First-principles data

LAK gives V4CN3 [No. 25] (lattice fixed to that of Ta4CN3) a near-Fermi-level density of states (DOS, window half-width ≈ 0.2 eV) of 0.746 states/eV per atom.
M08-SO predicts that chalcopyrite zinc tin arsenide [No. 122] has a theoretical band gap of 1.93 eV. Experiment gives it a band gap of 0.7 eV (polycrystal, thermal gap from Arrhenius slope of high-temperature conductivity).
PBEsol predicts that Cd2Zn2STeSe2 [No. 38] has a Voigt–Reuss–Hill shear modulus of 20.41 GPa, an E_VRH of 54.58 GPa, an ω_max(Γ) of the simulation cell of 273.1 cm^-1, a ΔH_mix relative to Cd2Zn2STe3 (Amm2) and Cd2Zn2SSe3 (Amm2) of 13.47 meV per atom, a VRH Poisson's ratio of 0.337 and an isotropic aggregate V_P of 3.901 km/s.
HISS gives In6P2As3Sb [No. 115] a theoretical band gap of 0.84 eV.
HSE06 predicts that Cu2MgSiSeSTe2 [No. 8] has an ω_max(Γ) of the simulation cell of 450.1 cm^-1 and a ΔH_mix relative to Cu2MgSiSe2Te2 (Fmm2) and Cu2MgSiS2Te2 (Fmm2) of -0.810 meV per atom.
optB88-vdW gives CuBi2VO6 [C2/m] a near-Fermi-level density of states (DOS, window half-width ≈ 0.2 eV) of 0.275 states/eV per atom.
optB88-vdW gives AuRhS2 [No. 166] a mean atomic volume of 19.5 Å^3/atom.
HSE06 gives InAlPAs [R3m] a mean atomic volume of 24.3 Å^3/atom.